DFT results

LiNbPtCd (space group F-43m), on the lattice of LiNbPtZn by r2SCAN → average nearest-neighbour interatomic distance 2.663 Å, mean distance d_avg of the 8 nearest atoms from the Cd site 2.663 Å
BaPdZnAl (space group R3m) by rev-vdW-DF2 → formation enthalpy -0.5 eV per atom
In3Al2P2As3 (space group Imm2), +4.5% shear strain between [100] and [001] by r2SCAN → E_strained − E_unstrained 7.464 meV atom⁻¹, stress in shear 2.121 GPa
BaAgZn6 (space group P4/mmm) by PBEsol → computed band gap E_g 0.0 eV
InAl6P7 (space group R3m) by vdW-DF3-opt1 (remark: doubtful: it includes the strain energy of another functional's geometry) → formation enthalpy -0.6 eV per atom
Yb2O2Se (space group P-3m1) by PBEsol (remark: doubtful) → atomic volume 16 Å^3/atom [experiment: volume = 16.41 Å³/atom (diffraction)]
LaZnGa3 (space group I-4m2) by PBEsol (remark: without LO-TO splitting) → ω_max(Γ) 243 cm-1
YSc2Ga2N5 (space group R-3m) by HSE06 → computed minimum vertical band gap 2.706 eV
HfSn2 (space group Cmcm), -0.75% biaxial strain in the (001) plane by MACE-MPA-0 (machine-learned potential) → lowest optical phonon frequency at Γ (imaginary shown as negative) 64.75 cm-1
In6NP4As (space group R3), +2% biaxial strain in the (0001) plane by r²SCAN+rVV10 → atomic volume 24 Å^3/atom
VGa3 (space group I4/mmm) by r2SCAN → density of states N(E) averaged over approximately E_F ± 0.2 eV 0.192 states/eV per atom, ⟨v_F⟩ 2.240 10⁵ m/s
CuSnF6 (space group P-1), -3% uniaxial strain along [010] by MN15 → largest single-site spin moment (m_max) 0.856 μB
Cu2PdZn4 (space group I4/mmm) by optB86b-vdW → density of states N(E) averaged over approximately E_F ± 0.2 eV 0.255 states/eV per atom
ordered Nb0.25Ta0.75 (space group P4_2/mmc) by PET-MAD-S 1.6 (machine-learned potential) → formation enthalpy 0.0 eV per atom
AgGaCl3Br (space group P1) by r2SCAN → lowest optical phonon frequency at Γ (imaginary shown as negative) 26.68 cm-1, ε_∞ (isotropic average) 2.894, directionally averaged long-wavelength refractive index 1.701
GaAlNP (space group R3m), +1% biaxial strain in the (0001) plane by BLYP+D3(BJ) → E_strained − E_unstrained 2.001 meV atom⁻¹, mean in-plane stress σ_∥ (positive = tensile) 1.958 GPa